Computed values

| Formula | Symmetry | Case | Theory | Remark | Result | measured |
|---|---|---|---|---|---|---|
| KICl2 | P63/mmc | - | PBEsol | - | mean electronic dielectric constant ε<sub>∞</sub> 2.713; direction-averaged n(0) 1.647; birefringence (n<sub>e</sub> − n<sub>o</sub>) 0.497 | - |
| zinc-blende AlAs | F-43m | +1.5% uniaxial strain along [110] | AK13 | - | mean electronic dielectric constant ε<sub>∞</sub> 7.381; direction-averaged n(0) 2.717 | unstrained AlAs (F-43m): refractive index = 3.11 (at 633 nm); unstrained AlAs (sphalerite, F-43m): electronic permittivity = 8.16 (extrapolated to high frequency) |
| ordered LaSe<sub>0.5</sub>S<sub>1.5</sub> | Imm2, orthorhombic | - | r2SCAN | - | mean electronic dielectric constant ε<sub>∞</sub> 5.859; direction-averaged n(0) 2.421 | - |
| Cs2Sr2PBi | P4mm | - | r2SCAN | - | mean electronic dielectric constant ε<sub>∞</sub> 5.723; direction-averaged n(0) 2.392 | - |
| Cs<sub>2</sub>SrOsO<sub>6</sub> | Fm-3m, cubic | constrained to the Rb<sub>2</sub>SrOsO<sub>6</sub> lattice | PBEsol | doubtful | mean electronic dielectric constant ε<sub>∞</sub> 4.718; direction-averaged n(0) 2.172 | - |
| scandium(III) sulfide | C2/m, monoclinic | uniaxial strain ∥ [010]: -0.75% | r2SCAN+D3(BJ)-ATM | - | mean electronic dielectric constant ε<sub>∞</sub> 7.173; direction-averaged n(0) 2.678 | - |
| VBiO<sub>5</sub> | C2/c, monoclinic | - | PBEsol | doubtful | mean electronic dielectric constant ε<sub>∞</sub> 5.118; direction-averaged n(0) 2.262 | - |
| Be<sub>3</sub>HgTe<sub>4</sub> | P-43m, cubic | - | LDA | doubtful | mean electronic dielectric constant ε<sub>∞</sub> 9.236; direction-averaged n(0) 3.039 | - |
| ZnGa2O4 | Imma | - | PBEsol | - | mean electronic dielectric constant ε<sub>∞</sub> 4.478; direction-averaged n(0) 2.116 | ZnGa2O4 (Fd-3m): electronic permittivity = 3.78 (single crystal, infrared ellipsometry); ZnGa2O4 (spinel, Fd-3m): refractive index = 1.936 (single crystal, at 800 nm, ellipsometry) |
| LiYAuAl | F-43m, cubic | - | PBEsol | doubtful | mean electronic dielectric constant ε<sub>∞</sub> 22.23; direction-averaged n(0) 4.715 | - |
| LaY2Cu3O6 | C2/m | - | r2SCAN | - | mean electronic dielectric constant ε<sub>∞</sub> 4.625; direction-averaged n(0) 2.151 | - |
| Ca<sub>3</sub>SrTaNbO<sub>9</sub> | P3m1, trigonal | - | N12 | - | mean electronic dielectric constant ε<sub>∞</sub> 3.770; direction-averaged n(0) 1.942; birefringence (n<sub>e</sub> − n<sub>o</sub>) -0.174 | - |
| CoAg<sub>3</sub>C<sub>6</sub>As<sub>6</sub> | P-31m, trigonal | - | PBEsol | doubtful | mean electronic dielectric constant ε<sub>∞</sub> 11.93; direction-averaged n(0) 3.455 | - |
| Na<sub>2</sub>Li<sub>2</sub>ZrO<sub>4</sub> | C2/m, monoclinic | - | SG4 | - | mean electronic dielectric constant ε<sub>∞</sub> 3.307; direction-averaged n(0) 1.818 | - |
| ScAlSi<sub>2</sub>O<sub>7</sub> | C2, monoclinic | constrained to the LuAlSi<sub>2</sub>O<sub>7</sub> lattice | SG4 | - | mean electronic dielectric constant ε<sub>∞</sub> 3.442; direction-averaged n(0) 1.855 | - |
| Ag<sub>2</sub>Ga<sub>2</sub>SSe<sub>3</sub> | C2, monoclinic | - | r2SCAN | doubtful | mean electronic dielectric constant ε<sub>∞</sub> 7.314; direction-averaged n(0) 2.704 | - |